| Compound | Symmetry | Case | expt. | Theory | Remark | Result |
|---|---|---|---|---|---|---|
| Hf4AuCu | C2/m, #12 | -1% (001) biaxial strain | - | DFT (PBEsol) | - | density of states within about 0.2 eV of the Fermi level 0.495 states/eV per atom; energy relative to the unstrained cell 2.663 meV/atom; mean in-plane stress, positive in tension -2.207 GPa |
| TiNbVN3 | P3m1, #156 | +0.8% (11-20) biaxial strain | - | DFT (PBE) | - | density of states within about 0.2 eV of the Fermi level 0.464 states/eV per atom; energy relative to the unstrained cell 2.638 meV/atom; mean in-plane stress, positive in tension 5.433 GPa |
| ZrTa3Si4 | Pmm2, #25 | - | - | rev-vdW-DF2 | - | density of states within about 0.2 eV of the Fermi level 0.451 states/eV per atom |
| TaSiC2 | P63mc, #186 | - | - | WC | - | density of states within about 0.2 eV of the Fermi level 0.342 states/eV per atom |
| MoReS4 | R3m | at 1.5 GPa | - | optB88-vdW | - | density of states within about 0.2 eV of the Fermi level 0.706 states/eV per atom |
| RhPt2 | P-3m1, #164 | - | - | DFT (PBEsol) | - | density of states within about 0.2 eV of the Fermi level 1.805 states/eV per atom; mean Fermi velocity 3.728 10⁵ m/s; Drude plasma energy (mean over directions) 8.180 eV; Drude plasma energy (in the basal plane) 8.296 eV; Drude plasma energy (along c) 7.941 eV; resistivity times mean free path, ρλ (mean over directions) 3.553 10⁻¹⁶ Ω m² |
| ScFeGe | P-62m, #189 | - | ordered moment = 0.53 μB (for Fe, at 4 K, by neutron diffraction, on a single crystal) | DFT (r2SCAN) | - | density of states within about 0.2 eV of the Fermi level 0.461 states/eV per atom; spin polarisation near the Fermi level -15.24 %; largest spin moment on one atom 2.934 μB |
| K2TaCl6 | Fm-3m, #225 | +3% strain along the [110] axis, no transverse cell relaxation | - | DFT (r2SCAN) | - | density of states within about 0.2 eV of the Fermi level 0.865 states/eV per atom; energy relative to the unstrained cell 1.669 meV/atom; uniaxial stress, positive in tension 0.755 GPa |
| WNbSe2Te2 | P3m1, #156 | - | - | LDA+SOC | - | density of states within about 0.2 eV of the Fermi level 0.595 states/eV per atom |
| Ru2P3 | P63/mmc, #194 | - | - | LAK | - | density of states within about 0.2 eV of the Fermi level 0.579 states/eV per atom |
| LuVHg | I4mm, #107 | - | - | DFT (PBEsol) | not the ground state | density of states within about 0.2 eV of the Fermi level 0.990 states/eV per atom; mean Fermi velocity 2.065 10⁵ m/s; spin polarisation near the Fermi level 27.60 %; largest spin moment on one atom 2.423 μB |
| Lu3NiGa5 | P-62m, #189 | uniaxial strain ε = -1% along [0001] | - | DFT (PBE) | - | density of states within about 0.2 eV of the Fermi level 0.279 states/eV per atom; energy relative to the unstrained cell 0.948 meV/atom; uniaxial stress, positive in tension -1.443 GPa |
| PdNiAg2Sn4 | P-3m1, #164 | - | - | vdW-DF-C09 | - | density of states within about 0.2 eV of the Fermi level 0.410 states/eV per atom |
| LaNdH6 | R-3m | - | - | DFT-LDA | - | density of states within about 0.2 eV of the Fermi level 0.768 states/eV per atom; spin polarisation near the Fermi level 97.04 %; largest spin moment on one atom 2.943 μB |
| ordered Ta0.4Nb0.6C | R-3m, #166 | in the Ta2Nb3N5 lattice | - | DFT (PBEsol) | - | density of states within about 0.2 eV of the Fermi level 0.344 states/eV per atom |
| Ag3Cu3Sn2 | Amm2 | -0.8% biaxial strain in the (001) plane | - | DFT-LDA | - | density of states within about 0.2 eV of the Fermi level 0.259 states/eV per atom |